Task: estimate the PBE+D3(BJ) result for trigonal MoTaS3Se (space group No. 156) (+3% biaxial strain parallel to (0001), zero out-of-plane strain).
Answer: calculated band gap 0.0 eV

Q: What does GFN1-xTB (tight binding) give for orthorhombic SiGe9 (space group No. 44) (remark: without LO-TO splitting)?
A: The maximum zone-center phonon frequency (no LO-TO splitting) is 308 cm^-1.

Task: estimate the DFT-PBE result for rhombohedral Zr2TiGe (space group No. 166) (remark: not the ground state).
Answer: electronic DOS in a window of about ±0.4 eV centered on the Fermi energy 1.124 states/eV per atom and maximum local spin moment 0.917 Bohr magnetons

Q: What does DFT-PBE give for orthorhombic NiPtGe2 (space group No. 26)?
A: The electronic DOS in a window of about ±0.2 eV centered on the Fermi energy is 0.281 states/eV per atom.

Task: estimate the AM05 result for cubic CeOTe (space group No. 216) (remark: doubtful).
Answer: effective mass of electrons 5.30 mₑ

Task: estimate the DFT-PBE result for Si2CO6 (space group C2) (+2% uniaxial strain along [010]).
Answer: calculated smallest valence-to-conduction band gap at the same k-point 6.135 eV

Q: What does DFT-PBE give for tetragonal TaSiAs (space group No. 129) (under biaxial strain of +1% in the (001) plane)?
A: The calculated band gap is 0.0 eV.

Q: What does rev-vdW-DF2 give for monoclinic ZrHfSiGe (space group No. 6)?
A: The cell volume per atom is 18 Å³/atom.

Task: estimate the DFT-PBEsol result for tetragonal SnZnMn6C2 (space group No. 123) (+1.2% [100] uniaxial strain).
Answer: cell volume per atom 11 Å³/atom

Task: estimate the HSE06@PBE result for a freestanding sheet of ZrHfN2Cl2.
Answer: calculated band gap 3.4 eV

Q: What does BLYP give for tetragonal SnTiBa2O6 (space group No. 123) (under biaxial strain of -1% in the (001) plane)?
A: The energy relative to the unstrained structure is 2.327 meV/atom and the average in-plane normal stress (+ tensile, − compressive) is -2.668 GPa.

Task: estimate the DFT-r2SCAN result for zinc-blende AlP (space group No. 216) (under biaxial strain of +0.5% in the (110) plane).
Answer: calculated band gap 1.9 eV
In the lab, unstrained AlP (F-43m) shows a band gap of 2.45 eV (300 K).

Task: estimate the SevenNet-l3i5 (machine-learned potential) result for Rh.
Answer: cell volume per atom 14 Å³/atom
When it is measured, the volume is 13.75 Å³/atom (diffraction).

Q: What does DFT-PBE give for W2MoReSe8 (space group P3m1) (at 6 GPa)?
A: The calculated band gap is 0.0 eV.

Task: estimate the DFT-PBE result for rhombohedral Sn3Si (space group No. 160).
Answer: cell volume per atom 32 Å³/atom

Task: estimate the DFT-PBE result for BaCaHf2O6 (space group Pmm2).
Answer: lowest zone-center optical phonon frequency (negative if imaginary) 71.30 cm^-1, direction-averaged optical dielectric constant 4.412 and orientationally averaged refractive index in the long-wavelength limit 2.101

Task: estimate the DFT-PBEsol result for orthorhombic NbCuCs2Se4 (space group No. 70) (+1.5% [001] uniaxial strain).
Answer: largest Se–ligand distance in the first coordination shell 2.424 angstrom and mean strain normal to the load axis -0.317 %

Q: What does GLLB-SC give for tetragonal BaFCl (space group No. 129) (under biaxial strain of -1.5% in the (100) plane)?
A: The effective mass of electrons is 0.55 mₑ.

Task: estimate the HSE06@PBE result for trigonal SrBa2Si6N2O12 (space group No. 143).
Answer: calculated band gap 6.3 eV

Q: What does PBE+D3(BJ) give for RbI (space group Fm-3m) (on the lattice of KI)?
A: The effective mass of electrons is 0.31 mₑ.
As measured, unstrained RbI (Fm-3m) has an electron mass of 0.72 m_e (polaron mass, low temperature, cyclotron resonance).

Q: What does DFT (LDA) give for trigonal GaAgSeTe (space group No. 156)?
A: The electronic DOS in a window of about ±0.2 eV centered on the Fermi energy is 0.432 states/eV per atom.

Q: What does MACE-MPA-0 (machine-learned potential) give for tetragonal NbTi2YO8 (space group No. 82)?
A: The cell volume per atom is 11 Å³/atom.

Q: What does MACE-MPA-0+D3(BJ) (machine-learned potential) give for monoclinic Mg2BrCl3 (space group No. 12)?
A: The bulk modulus B is 20 GPa.

Task: estimate the DFT-PBEsol result for B2 AuMg.
Answer: electronic DOS in a window of about ±0.2 eV centered on the Fermi energy 0.281 states/eV per atom, Fermi-surface average of vF 13.44 10⁵ m/s and temperature of fusion (T_fus) 1358 K
As measured, it has a melting point of 1433 K (thermal analysis).